formula & space group & functional & volume [Å³ per atom] & observed \\
\hline
rock-salt PbTe & Fm-3m & r2SCAN & 34.9 & volume 33.36 Å³/atom (120 K, diffraction) \\